Computed values

Q: What does HSE06@PBE give for the (100) surface plane of Ge2Si in Imma, orthorhombic (4.0 Å slab, dangling bonds saturated with H)?
A: The computed minimum vertical band gap is 2.862 eV.

Q: What does HSE06@PBE give for a sheet of PtZnO2 in P4/nmm (3 layers)?
A: The computed minimum vertical band gap is 2.292 eV.

Task: estimate the PBEsol0 result for GaAl4PAs4 in R3m, rhombohedral.
Answer: computed minimum vertical band gap 2.668 eV

Task: estimate the PBE+D3 result for ordered In0.5Ga0.5Se in P63mc, hexagonal.
Answer: computed minimum vertical band gap 0.404 eV

Task: estimate the rev-vdW-DF2 result for a sheet of CdCl2 in R-3m (3 layers).
Answer: computed minimum vertical band gap 3.479 eV
When bulk CdCl2 (R-3m) is measured, the band gap is 6.4 eV (single crystal, near-normal-incidence reflectance).

Task: estimate the GGA-PBEsol result for the (0001) surface of alpha-quartz SiO2 in P3221 (7.3 Å film).
Answer: computed minimum vertical band gap 3.668 eV
Experimentally, bulk SiO2 (P42/mnm) has an optical gap of 8.75 eV (single crystal, 290 K, optical absorption threshold).

Task: estimate the LDA result for the (11-20) surface plane of In2CO in P-6m2, hexagonal (t_film = 7.7 Å) (remark: doubtful: the gap is so narrow that the bands may be crossed or inverted).
Answer: computed minimum vertical band gap 0.404 eV

Task: estimate the PBE+D3(BJ) result for the (11-20) surface plane of Cd2AsCl in R3m, rhombohedral (t_film = 4.4 Å).
Answer: computed minimum vertical band gap 2.294 eV

Q: What does vdW-DF-C09 give for a sheet of HfSnSe4 in C2/m (2 layers)?
A: The computed minimum vertical band gap is 0.935 eV.

Q: What does HSE06@PBE give for the (11-20) surface plane of CaFCl in P63/mmc, hexagonal (t_film = 7.9 Å)?
A: The computed minimum vertical band gap is 6.901 eV.

Task: estimate the HSE06@PBE result for the (110) surface of rock-salt RbH in Fm-3m (16.8 Å film).
Answer: computed minimum vertical band gap 3.514 eV
When bulk RbH (Fm-3m) is measured, the optical gap is 4.91 eV (at an unstated temperature, by optical transmission).

Q: What does PBE0@PBE give for alpha-quartz GeO2 in P3121?
A: The computed minimum vertical band gap is 6.133 eV.
In experiments on GeO2 (P3121), the band gap is 6.6 eV (hexagonal, quartz type).